We ran PBE+U on CrNi₂P₂O₈ in P2₁/c and found that its volume is 12 Å³ per atom.
When a two-dimensional crystal of germanium(II) sulfide (at the lattice parameters of GeSe) is calculated with WC, the CBM depth below vacuum is 3.6 eV.
We ran PET-OMat-S (machine-learned potential) on molybdenum monophosphide in I4₁md (at the lattice parameters of TaP) and found that its elastic constant C44 is 88.20 GPa, its Voigt-Reuss-Hill Poisson ratio ν_VRH is 0.236, its longitudinal wave speed c_L in a polycrystal is 6.185 km s⁻¹, its transverse elastic wave velocity in the polycrystal is 3.635 km s⁻¹ and its θ_D from the mean sound velocity is 476.7 K. In the lab, unstrained MoP (hexagonal WC-type, P-6m2) shows a Debye temperature of 573 K (single crystal, calorimetric, specific heat).
We ran PBE+D3(BJ) on Hf₃Te₄ in R3̄m and found that its formation energy per atom is -0.5 eV atom⁻¹.
When FeNi₂ in Cmcm is calculated with LDA, the magnetic moment is 1.3 μB per atom. When FeNi2 (alloy, Fm-3m) is measured, the saturation moment per atom is 1.444 μB (2 K, SQUID).
When MgCdCu₂O₄ in Pm is calculated with r2SCAN+rVV10, the magnetic moment is 0.2 μB per atom.
We ran LAK on ScBi₂FeO₆ in R3 and found that its magnetic moment is 0.5 μB per atom.
We ran GGA-PBEsol on trizirconium tetranitride in I4̄3d and found that its calculated energy gap is 1.5 eV. In the lab, Zr3N4 (phase not stated) shows a band gap of 2.2 eV (approximate value).
We ran r²SCAN on FeSi-type OsSi in P213 (-2% biaxial strain in the (111) plane) and found that its volume is 13 Å³ per atom. Experimentally, unstrained OsSi (P213) has a volume of 13.22 Å³/atom (diffraction).
We ran GGA-PBEsol on Ga₄TeSe₃ in P3m1 (+1% strain applied along the [0001] axis) and found that its calculated energy gap is 0.4 eV.
We ran GGA-PBEsol on Al8C3Ge3 in C2/m and found that its formation energy per atom is 0.2 eV atom⁻¹.
We ran rev-vdW-DF2 on H₂CoO₂ in P3̄m1 (remark: doubtful: the average over energy may be far from the value at the Fermi level itself, and can even change the other way) and found that its D(E) averaged from about 0.2 eV below to about 0.2 eV above E_F is 0.918 states/eV per atom.
We ran rev-vdW-DF2 on Bi₄NI in P3m1 and found that its formation energy per atom is 0.2 eV atom⁻¹.
We ran CHGNet 0.3.0 (machine-learned potential) on TaNb₃Co₈ in R3m (biaxially strained by +1.5% in the (0001) plane) and found that its strain energy is 4.204 meV atom⁻¹ and its average in-plane stress (tensile positive) is 3.264 GPa.
We ran PET-OMat-S (machine-learned potential) on MnFe3Pt2Ni2 in Pmmm and found that its polycrystalline shear modulus in the Voigt-Reuss-Hill approximation is 74.97 GPa, its Young's modulus (Voigt–Reuss–Hill average) is 187.8 GPa, its Voigt-Reuss-Hill Poisson ratio ν_VRH is 0.252, its longitudinal wave speed c_L in a polycrystal is 4.375 km s⁻¹, its transverse elastic wave velocity in the polycrystal is 2.518 km s⁻¹ and its θ_D from the mean sound velocity is 355.8 K.
We ran GW (G0W0 from PBE) on WMoSe₂Te₂ in P3m1 (biaxially strained by +1% in the (0001) plane) and found that its calculated energy gap is 0.9 eV.
We ran mBJ on ScZnAlO4 in R3m and found that its calculated smallest direct gap is 4.131 eV.
We ran PET-OMAD-S+D3(BJ) (machine-learned potential) on alpha-Zn3P2 in P42/nmc (+2% biaxial strain in the (100) plane) and found that its strain energy is 6.408 meV atom⁻¹ and its average in-plane stress (tensile positive) is 2.953 GPa.
When SnGe₂O₆ in C2 is calculated with r²SCAN, the lattice parameter a is 9.132 Å, the cell parameter along the b axis is 4.943 Å, the lattice constant c is 5.858 Å, the ρ is 4.520 g/cm³, the average nearest-neighbor distance ⟨d_NN⟩ is 1.768 Å and the lattice angle β of the conventional cell is 90.11 deg.
We ran revPBE on HfZrN₂ in P3̄m1 (ordered P3̄m1 structure with 12% unlike-atom pairs) and found that its volume is 12 Å³ per atom.
When HfSi2N4 in Pm is calculated with GFN1-xTB (tight binding), the volume is 13 Å³ per atom.
We ran MACE-MPA-0 (machine-learned potential) on InGa₂AlO₆ in R3 (biaxially strained by +1.5% in the (0001) plane) and found that its strain energy is 5.863 meV atom⁻¹ and its average in-plane stress (tensile positive) is 5.890 GPa.
When Ge2Si3 in C2/m (+2% biaxial strain in the (001) plane, other dimensions held) is calculated with GGA-PBEsol, the m_h* (harmonic average over directions) is 0.160 m₀, the strain energy is 10.28 meV atom⁻¹ and the average in-plane stress (tensile positive) is 3.748 GPa.
When HfSi₅N₈ in I4̄ (at the lattice parameters of HfGe₅N₈) is calculated with GGA-PBE, the electron effective mass m* is 0.33 m₀.
When In₄Ga₂P₃Sb₃ in Cm (under biaxial strain of +1.6% in the (001) plane, other dimensions fixed) is calculated with LAK, the strain energy is 5.523 meV atom⁻¹ and the average in-plane stress (tensile positive) is 1.874 GPa.
When Heusler FeCo2In in Fm-3m is calculated with TPSS, the magnetic moment is 1.3 μB per atom.
When K4NiFe2O6 in C2/m is calculated with PBE+U, the magnetic moment is 0.0 μB per atom.
We ran GGA-PBEsol on rock-salt SrSe in Fm-3m (+3% biaxial strain in the (001) plane) (remark: doubtful) and found that its electron effective mass m* is 0.40 m₀.
We ran PET-OMAD-S (machine-learned potential) on AgLiClBr in P3m1 (under biaxial strain of +3% in the (101̄0) plane, other dimensions fixed) and found that its lowest optical phonon frequency at Γ (imaginary shown as negative) is 42.96 cm^-1.
When Ga₂AlN₃ in I4̄m2 (+3% [100]/[001] shear strain) is calculated with CHGNet 0.3.0 (machine-learned potential), the strain energy is 2.900 meV atom⁻¹ and the σ_shear is 2.783 GPa.
We ran PBE+D3(BJ) on TiS2 in P-3m1 (on the lattice of SnS2) (remark: without LO-TO splitting) and found that its maximum zone-center phonon frequency (no LO-TO splitting) is 288 cm^-1.
We ran GGA-PBEsol on wurtzite gallium(III) phosphide (under biaxial strain of +2% in the (101̄0) plane, other dimensions fixed) (remark: without LO-TO splitting) and found that its maximum zone-center phonon frequency (no LO-TO splitting) is 345 cm^-1. As measured, unstrained GaP (zinc blende, F-43m) has a highest zone-centre phonon of 367 cm⁻¹ (Raman spectroscopy).